DFT results

Ge1 Hf1 O4 (Cmmm, no. 65), at a (010) biaxial strain of -0.8%, indices referred to the ordered structure's axes by PW91 => theoretical widest gap near the Fermi level 1.794 eV, theoretical gap between filled and empty levels 1.794 eV
YSc2GaN4 (R3m) by GLLB-SC => theoretical widest gap near the Fermi level 1.987 eV, theoretical gap between filled and empty levels 1.987 eV
O8 Si3 Ti1 (P2/m, no. 10) by HSE06+D3(BJ)-ATM => theoretical widest gap near the Fermi level 2.829 eV, theoretical gap between filled and empty levels 2.829 eV
β-Li$_3$PO$_4$ (Pmn2$_1$, no. 31) by r²SCAN => theoretical widest gap near the Fermi level 6.637 eV, theoretical gap between filled and empty levels 6.637 eV [experimental value: Li3PO4 (Pnma): optical gap 8.16 eV (single crystal, 293 K, optical absorption edge at K = 100 cm-1)]
S1 Se1 W1, $\mathrm{V_{S}}^{×}$ in a sheet, supercell of 36 atoms by AM05 => theoretical widest gap near the Fermi level 1.195 eV, theoretical gap between filled and empty levels 1.195 eV
Ga1 H4 Na1 (Cmcm, no. 63), $\mathrm{Li_{Na}}$, 1 out of 6 by r²SCAN => theoretical widest gap near the Fermi level 5.246 eV, theoretical gap between filled and empty levels 5.246 eV
Cd4 S1 Se3 (P$\bar{4}$3m, no. 215) by HSE06@PBE => theoretical widest gap near the Fermi level 1.363 eV, theoretical gap between filled and empty levels 1.363 eV
NaLiNb2O6 (R3), H substituting for O (4-fold site), 1 in 24 by PBEsol => theoretical widest gap near the Fermi level 2.684 eV, theoretical gap between filled and empty levels 0.000 eV